Computed values

With LDA, we obtain for Mg₂CdI₆ (space group C2/m) a calculated smallest direct gap of 2.400 eV. Calculations on rutile GeO2 (space group P42/mnm) (-1% uniaxial strain along [110]) with HSE06 yield a calculated smallest direct gap of 3.843 eV. In the lab, unstrained GeO2 (rutile, P42/mnm) shows a band gap of 4.68 eV (10 K, optical absorption). With HSE06, we obtain for ReO3-type calcium hexafluorozirconate (biaxially strained by +0.8% in the (001) plane) a calculated smallest direct gap of 9.202 eV. Calculations on AlB₂N₃ (space group Cm) (biaxially strained by +1% in the (001) plane) with rev-vdW-DF2 yield a calculated smallest direct gap of 3.256 eV. Calculations on Al₄Te₂SeS (space group R3m) with HSE06+D3 yield a calculated smallest direct gap of 2.318 eV. With r²SCAN, we obtain for LiTlZrF6 (space group P312) a calculated smallest direct gap of 6.095 eV. Calculations on BeO (space group P42/mnm) (+2% biaxial strain in the (110) plane) with GW (G0W0@r2SCAN) yield a calculated smallest direct gap of 9.972 eV. Measurements on unstrained BeO (wurtzite, P63mc) find a band gap of 10.59 eV. Calculations on LiAu₂SbS₄ (space group I4̄) (lattice parameters set to LiAg₂SbS₄ values) with MS2 (remark: doubtful: the gap is so narrow that the bands may be crossed or inverted) yield a calculated smallest direct gap of 0.078 eV. With HSE06, we obtain for CsBiS₂ (space group R3m) (lattice parameters set to TlBiS₂ values) a calculated smallest direct gap of 2.060 eV. Measurements on unstrained CsBiS2 (β, CsSbS2 type, P21/c) find a band gap of 1.43 eV. Calculations on ZrTiPt₂Si₂ (space group P4̄m2) with PBEsol+SOC yield a calculated smallest direct gap of 0.975 eV. Calculations on Ca₂CdO₃ (space group Immm) with HSE06 yield a calculated smallest direct gap of 4.111 eV. With r²SCAN, we obtain for sphalerite-type cadmium selenide (+1% strain applied along the [110] axis) a calculated smallest direct gap of 0.992 eV. In the lab, unstrained CdSe (sphalerite, F-43m) shows a band gap of 1.7 eV (300 K, direct). With HISS, we obtain for Ga₅AlP₃As₃ (space group P3m1) a calculated smallest direct gap of 2.138 eV. Calculations on arsenic trisulfide (space group Pnma) with PBEsol+D3(BJ) yield a calculated smallest direct gap of 1.046 eV. As measured, As2S3 (phase not stated) has a smallest direct gap of 2.9 eV (single crystal, optical absorption and reflectivity). Calculations on K₄SeSO₆ (space group P3m1) (biaxially strained by -2% in the (0001) plane) with HSE06 yield a calculated smallest direct gap of 5.889 eV. With HSE06, we obtain for Mg3Zn2O5 (space group I4/mmm) (+3.6% shear strain between [001] and [100]) a calculated smallest direct gap of 4.782 eV. Calculations on boron monoselenide (space group Fmm2) with optB86b-vdW yield a calculated smallest direct gap of 3.041 eV. With HSE12s, we obtain for Al₂AsBi (space group I4̄2d) (lattice parameters set to Ga₂AsBi values) a calculated smallest direct gap of 1.425 eV. With PBEsol, we obtain for AlBN2 (space group R3m) (-1.5% uniaxial strain along [0001]) a calculated smallest direct gap of 3.735 eV. Calculations on CaO (space group Cmcm) with HSE06 yield a calculated smallest direct gap of 4.909 eV. Experimentally, CaO (NaCl structure, Fm-3m) has a smallest direct gap of 6.88 eV (2 K, at X). Calculations on Cs2RbTlCl4 (space group I4/mmm) with r²SCAN yield a calculated smallest direct gap of 4.409 eV. With r2SCAN+D3(BJ), we obtain for Hf2TiSe6 (space group R-3) (+3% biaxial strain in the (0001) plane, other dimensions held) a calculated smallest direct gap of 0.762 eV. Calculations on magnesium cyanamide (space group R3̄m) (biaxially strained by +2% in the (0001) plane) with MVS yield a calculated smallest direct gap of 5.542 eV. With HSE12s, we obtain for Cu3TaSe4 (space group P-43m) (on the lattice of Cu3AsSe4) a calculated smallest direct gap of 1.852 eV. With HISS, we obtain for YSc₃Ga₂N₆ (space group P2/m) (lattice parameters set to YSc₃In₂N₆ values) a calculated smallest direct gap of 2.131 eV. With HSE06, we obtain for Sr₃Hf₂PbO₉ (space group P3̄m1) (lattice parameters set to Ba₃Hf₂PbO₉ values) a calculated smallest direct gap of 4.642 eV. With HSE06, we obtain for InGa3N4 (space group P-43m) (-1% uniaxial strain along [110]) a calculated smallest direct gap of 2.139 eV. Experimentally, InGa3N4 (alloy, P63mc) has a band gap of 2.55 eV (film, 105 nm, 295 K, optical transmission). With optB88-vdW, we obtain for PtSnSeS2 (space group C2/m) (-1.5% biaxial strain in the (010) plane) a calculated smallest direct gap of 0.938 eV. Calculations on LiZnSO₄F (space group C2/c) with HSE06 yield a calculated smallest direct gap of 6.582 eV. Calculations on MgHgO2 (space group R-3m) with WC yield a calculated smallest direct gap of 2.236 eV. Calculations on Ga₂B₄As₃Sb₃ (space group P3m1) (biaxially strained by +2% in the (0001) plane) with M08-SO yield a calculated smallest direct gap of 2.867 eV. With HSE06, we obtain for In₂GaAlN₄ (space group R3m) a calculated smallest direct gap of 1.631 eV.